First-principles data

Compound; Symmetry; Case; Functional; Volume [Å³ per atom]; measured
Co2HfGa2; I4/mmm; -; PET-OMat-S (machine-learned potential); 15; -
CsTlPb2F6; R3; -; SevenNet-0 (machine-learned potential); 23; -
GeO2; Ima2; -; PET-OMAD-S (machine-learned potential); 19; GeO2 (P42/mnm): volume 9.26 Å³/atom (diffraction)
Ag3PS4; Pmn21; biaxial ε_∥ = +3.6%, (001) plane; SevenNet-0 (machine-learned potential); 23; unstrained Ag3PS4 (Pmn21): volume 21.32 Å³/atom (diffraction)
Hf3S4Se2; Cm; biaxial ε_∥ = +1%, (010) plane; SevenNet-0+D3(BJ) (machine-learned potential); 23; -
SrHfBi2Sb2; Aem2; biaxial ε_∥ = +1.5%, (100) plane; PBEsol; 30; -
K3LiVO4; C2/c; -; PBE+U; 17; -
CaMgGe; F-43m; -; PBE+D3; 26; -